Relaxed structures from a DFT study of Sr on W's site in WO3 (P21/c)

They can include metastable forms and reference structures, such as a clean host or a free molecule. Learned potentials proposed many of the starting structures, and made any amorphous part.

A periodic cell (O48SrW15), relaxed in r2SCAN with forces of up to 0.39 eV/Å left:
64
Lattice="0 -10.3897 0 10.5708 0 0.0118 5.0934 -5.1948 7.7434" pbc="T T T"
O 3.808 -6.939 0.011
O 4.147 -1.771 0.034
O 9.24 -6.726 0.108
O 9.269 -10.104 1.453
Sr 11.522 -9.26 1.475
O 4.88 -4.969 1.503
O 2.733 -10.724 1.566
O 7.856 -10.511 1.554
O 7.603 -5.337 1.581
W 6.373 -3.99 1.572
W 6.467 -8.922 1.703
O 2.255 -5.454 1.659
W 1.25 -3.911 1.666
O 5.255 -10.255 1.786
O 10.217 -4.774 1.796
O 5.428 -7.485 2.129
O 10.868 -2.175 2.09
O 8.04 -7.912 2.218
W 3.74 -6.544 2.212
O 2.85 -2.914 2.204
O 8.079 -2.915 2.25
O 5.568 -2.425 2.248
W 9.17 -1.537 2.237
W 3.929 -11.791 2.256
O 2.838 -8.008 2.334
W 9.151 -6.408 2.307
O 10.671 -7.257 2.397
O 6.584 -9.37 3.814
O 6.403 -4.427 3.78
O 11.8 -4.179 3.844
O 9.202 -11.4 3.911
O 11.696 -9.69 3.932
O 3.853 -6.06 3.903
O 3.873 -11.45 4.004
O 8.928 -5.996 4.015
O 7.695 -12.936 5.287
O 10.149 -8.013 5.424
O 12.863 -7.649 5.41
W 6.44 -9.013 5.528
W 11.723 -9.041 5.531
O 4.895 -8.031 5.469
W 6.653 -3.994 5.459
O 10.236 -13.205 5.585
O 12.925 -12.813 5.601
O 7.571 -7.599 5.643
W 11.764 -3.819 5.568
O 4.917 -13.313 5.808
O 5.322 -10.579 6.043
O 7.88 -10.296 6.017
O 10.605 -5.398 6.047
W 9.103 -11.648 6.079
W 14.364 -11.55 6.14
W 9.205 -6.531 6.095
W 14.395 -6.466 6.065
O 5.325 -5.46 6.121
O 13.184 -5.081 6.095
O 10.558 -10.599 6.179
O 13.201 -10.179 6.152
O 7.916 -5.046 6.271
O 5.802 -13.422 7.012
O 11.61 -8.66 7.631
O 11.678 -13.903 7.703
O 6.38 -8.776 7.688
O 14.288 -7.004 7.732

A periodic cell (O48SrW15, charge -2), relaxed in r2SCAN with forces of up to 0.48 eV/Å left:
64
Lattice="0 -10.3897 0 10.5708 0 0.0118 5.0934 -5.1948 7.7434" pbc="T T T"
O 4.128 -1.762 0.012
O 9.222 -6.77 0.082
Sr 1.291 -8.977 1.378
O 2.517 -10.931 1.542
O 9.979 -10.287 1.501
O 5.037 -4.885 1.532
O 7.669 -5.311 1.575
W 6.545 -3.837 1.566
W 6.536 -9.231 1.712
O 2.386 -5.483 1.71
W 1.275 -4.033 1.703
O 7.566 -10.682 1.809
O 4.971 -10.131 1.82
O 10.267 -4.9 1.761
O 5.623 -7.46 2.115
W 9.325 -11.755 2.227
O 8.094 -8.034 2.203
O 8.112 -2.822 2.171
O 10.867 -2.38 2.2
O 5.545 -2.344 2.196
W 3.845 -11.818 2.266
W 4.06 -6.525 2.254
W 9.092 -6.513 2.302
O 2.91 -2.998 2.287
O 3.087 -7.955 2.456
O 10.66 -7.274 2.469
O 6.494 -4.355 3.776
O 11.819 -9.62 3.92
O 6.526 -9.372 3.871
O 11.824 -4.247 3.89
O 3.813 -11.423 4.021
O 9.311 -11.321 3.959
O 4.075 -5.99 3.95
O 8.867 -6.043 4.01
O 7.744 -12.885 5.303
O 10.171 -8.016 5.409
O 12.911 -7.569 5.377
W 11.794 -8.972 5.512
O 4.912 -8.035 5.538
W 6.71 -3.946 5.457
O 10.261 -13.211 5.604
O 12.902 -12.79 5.632
W 6.454 -9.03 5.59
W 11.784 -3.842 5.603
O 4.931 -13.287 5.726
O 7.565 -7.586 5.665
O 7.943 -10.261 6.018
O 10.635 -5.439 6.015
W 9.195 -11.601 6.052
W 14.356 -11.543 6.122
O 5.348 -10.608 6.06
W 9.204 -6.54 6.065
W 14.487 -6.412 6.056
O 13.265 -5.035 6.074
O 10.652 -10.563 6.178
O 13.26 -10.118 6.169
O 5.429 -5.421 6.158
O 7.989 -4.986 6.271
O 5.801 -13.338 6.946
O 11.695 -8.566 7.6
O 11.691 -14.083 7.705
O 8.993 -12.088 7.74
O 6.434 -8.831 7.715
O 14.317 -6.954 7.707

A periodic cell (O48SrW15, charge -3, atomic moments summing to 0.9 μB), relaxed in r2SCAN with forces of up to 0.24 eV/Å left:
64
Lattice="0 -10.3897 0 10.5708 0 0.0118 5.0934 -5.1948 7.7434" pbc="T T T"
O 3.788 -6.953 0.026
O 9.381 -6.885 0.012
O 2.587 -10.848 1.408
O 9.618 -10.201 1.377
O 7.681 -5.37 1.525
O 4.969 -4.971 1.544
O 7.592 -10.704 1.746
O 5.09 -10.144 1.705
W 6.5 -9.028 1.669
O 2.312 -5.469 1.709
O 10.247 -4.785 1.693
W 1.24 -3.904 1.652
W 6.45 -4.007 1.926
Sr 11.634 -9.245 2.031
O 5.563 -7.479 2.041
O 5.548 -2.345 2.145
O 10.893 -2.229 2.073
W 3.872 -11.769 2.168
W 9.2 -11.808 2.215
O 8.15 -8.026 2.17
W 3.83 -6.53 2.179
W 9.142 -6.473 2.217
O 2.896 -2.946 2.208
O 8.146 -2.872 2.217
O 3.08 -8.073 2.436
O 10.76 -7.132 2.375
O 6.478 -4.302 3.724
O 6.564 -9.384 3.779
O 11.81 -4.183 3.811
O 9.326 -11.368 3.929
O 3.775 -11.288 3.878
O 3.979 -6.039 3.871
O 8.909 -6.027 3.913
O 11.8 -9.796 4.315
O 4.862 -13.202 5.359
O 7.631 -12.791 5.351
O 10.171 -7.968 5.433
W 6.61 -9.139 5.521
O 4.957 -8.059 5.475
O 12.89 -7.551 5.472
O 10.254 -13.241 5.637
O 12.869 -12.75 5.57
O 7.586 -7.597 5.572
W 11.913 -3.929 5.555
W 6.403 -14.07 5.783
W 11.696 -8.903 5.842
O 7.993 -10.243 5.945
O 5.398 -10.621 5.96
W 3.974 -6.602 5.998
W 9.103 -6.383 6.033
O 10.649 -5.388 5.962
O 13.294 -5.024 5.987
W 9.245 -11.781 6.076
W 14.389 -11.573 6.067
O 5.35 -5.417 6.092
O 7.937 -5.005 6.129
O 10.556 -10.61 6.342
O 13.335 -10.162 6.273
O 6.369 -13.687 7.472
O 11.777 -14.011 7.667
O 6.469 -8.814 7.658
O 11.692 -8.677 7.722
O 14.348 -7.03 7.689
O 9.222 -6.909 7.697
